* trigonal Hf2Sn3S10 (P-3m1, No. 164), +3.6% [11-20]/[0001] shear strain: MACE-MPA-0+D3(BJ) (machine-learned potential) energy relative to the unstrained cell 1.050 meV/atom, shear stress 0.426 GPa
* orthorhombic In3GaP3Sb (Pmm2, No. 25): PET-OMAD-S (machine-learned potential) bulk modulus 59 GPa
* monoclinic CaHfGeO5 (C2/c, No. 15), biaxially strained by +3% in the (001) plane, cell otherwise fixed: MACE-MPA-0 (machine-learned potential) energy relative to the unstrained cell 18.00 meV/atom, mean in-plane stress, positive in tension 6.582 GPa
* zinc-blende CoN, at 3 GPa: DFT (r2SCAN) density of states within about 0.2 eV of the Fermi level 0.710 states/eV per atom, mean Fermi velocity 5.015 10⁵ m/s
* TaNbAgNi (P4mm): DFT (r2SCAN) density of states within about 0.2 eV of the Fermi level 0.711 states/eV per atom, mean Fermi velocity 2.960 10⁵ m/s, Drude plasma energy (mean over directions) 3.669 eV, Drude plasma energy (in the basal plane) 3.943 eV, Drude plasma energy (along c) 3.049 eV, resistivity times mean free path, ρλ (mean over directions) 13.63 10⁻¹⁶ Ω m²
* rhombohedral MgZn4S4Se (R3m, No. 160), (0001) biaxial strain, ε = +3%: DFT (r2SCAN) lattice constant a 4.002 Å, lattice constant c 46.85 Å, density 3.780 g/cm³, mean distance to the nearest neighbour 2.377 Å, shortest distance from Zn to its first shell of neighbours 2.342 Å, longest distance from Zn to its first shell of neighbours 2.456 Å
* wurtzite MgSe (P6_3mc, No. 186), (11-20) biaxial strain, ε = -0.75%: BEEF-vdW volume 27 Å³ per atom
* tetragonal ordered Mg0.5Cd0.5Te (P-4m2, No. 115), (001) biaxial strain, ε = +2.4%: DFT (r2SCAN) lattice constant a 4.722 Å, lattice constant c 6.264 Å, density 4.660 g/cm³, mean distance to the nearest neighbour 2.821 Å, shortest distance from Cd to its first shell of neighbours 2.857 Å, longest distance from Cd to its first shell of neighbours 2.857 Å
* tetragonal AgAlS2 (P-4m2, No. 115), at 1 GPa: DFT (r2SCAN) change in volume -1.354 %
* Sc2InN3 (P-3m1): DFT (PBEsol) formation energy -1.3 eV per atom
* trigonal Cd3Zn3S5Te (P3m1, No. 156): hybrid DFT (HSE06) calculated band gap 0.5 eV
* D022 VPd3: GAM (remark: doubtful) volume 16 Å³ per atom [measured: volume 14.34 Å³/atom (diffraction)]
* Cd3ZnSe3Te (Cm): r2SCAN0 calculated band gap 2.3 eV
* TiMo2Si2C5 (R3m): optPBE-vdW density of states within about 0.2 eV of the Fermi level 0.438 states/eV per atom
* Mg2Pd2Al (Immm), +0.5% uniaxial strain along [001]: DFT (r2SCAN) calculated band gap 0.0 eV
* monoclinic MgCdZn2Se2S2 (C2, No. 5), (001) biaxial strain, ε = -0.75%: MACE-MPA-0 (machine-learned potential) energy relative to the unstrained cell 0.629 meV/atom, mean in-plane stress, positive in tension -0.560 GPa
* orthorhombic Ti2AgB2 (Cmmm, No. 65): SevenNet-0 (machine-learned potential) (remark: without LO-TO splitting) highest zone-center phonon frequency 736 cm⁻¹
* orthorhombic ZrO2 (Pca2_1, No. 29), (010) biaxial strain, ε = -1%: HSE06+BSE refractive index at 589 nm with excitons 2.348 [measured: unstrained ZrO2 (phase not stated): refractive index 2.19]
* hexagonal La2PdCuGe2 (P-6m2, No. 187), [1-100] axis strained uniaxially by +1.6%: HISS volume 23 Å³ per atom
* trigonal CdZnSSe (P3m1, No. 156), (0001) biaxial strain, ε = -2.4%: Stillinger-Weber (force field) energy relative to the unstrained cell 11.64 meV/atom, mean in-plane stress, positive in tension -3.289 GPa
* tetragonal MgNi2AuN (P4/mmm, No. 123): DFT (PBEsol) volume 12 Å³ per atom
* orthorhombic Hg4ZnSe2Te3 (Imm2, No. 44), +3% [001]/[010] shear strain: rev-vdW-DF2 energy relative to the unstrained cell 1.614 meV/atom, shear stress 0.527 GPa
* rhombohedral AuCd2Ga (R3m, No. 160): MS-PBEl density of states within about 0.2 eV of the Fermi level 0.333 states/eV per atom, mean Fermi velocity 10.84 10⁵ m/s
* Ga3SbN3As (P3m1): DFT (PBEsol) formation energy -0.3 eV per atom
* tetragonal YTa2Rh3 (P4/mmm, No. 123): DFT (PBEsol) volume 17 Å³ per atom
* hexagonal Ti3Ir2Ga3 (P-62m, No. 189): DFT (PBEsol) volume 15 Å³ per atom
* tetragonal SrAl2S4 (I422, No. 97), with the lattice vectors of BaAl2S4: hybrid DFT (HSE06) (remark: without LO-TO splitting) highest zone-center phonon frequency 512 cm⁻¹
* cubic HfIn3N4 (Pm-3m, No. 221): GFN1-xTB (tight binding) volume 15 Å³ per atom
* Ti3TaIn2 (P4/mmm): DFT (PBEsol) lowest optical phonon at the zone centre (negative if imaginary) 95.32 cm⁻¹
* CsRbLi2I4 (Imm2), -2% biaxial strain in the (100) plane: DSH calculated smallest direct gap 6.173 eV
* rhombohedral Sc2YAl2N5 (R3m, No. 160), (0001) biaxial strain, ε = +1.5%: HISS calculated band gap 1.8 eV
* tetragonal PtPdAgSi (P4mm, No. 99): DFT (PBEsol) (remark: without LO-TO splitting) highest zone-center phonon frequency 339 cm⁻¹